Simulation summary

LiYS2 (R3m) by hybrid DFT (HSE06) → calculated VBM–CBM gap 3.0 eV
monoclinic ordered Mg0.25Cd0.5Hg0.25S (No. 6) by DFT-PBEsol → calculated VBM–CBM gap 1.0 eV
tetragonal Ti2NiAu (No. 99) by DFT (LDA) → calculated VBM–CBM gap 0.0 eV
PtNiAl2 (P4/mmm) by hybrid DFT (HSE06) → calculated VBM–CBM gap 0.0 eV
MgTa2O6 (P42/mnm), +0.8% uniaxial strain along [110] by DD-RSH-CAM → calculated VBM–CBM gap 5.5 eV; vs experimental value: unstrained MgTa2O6 (P42/mnm): band gap 4.28 eV (absorption edge in optical transmission)
tetragonal La2CuZnN (No. 123) by AM05 → calculated VBM–CBM gap 0.0 eV
orthorhombic HfNbV2C4 (No. 25), in the unit cell of HfNbTi2C4 by DFT-PBEsol → calculated VBM–CBM gap 0.0 eV
trigonal GeSi2 (No. 164), ε_biax = -1.5% in the (0001) plane by HSE12 → calculated VBM–CBM gap 1.2 eV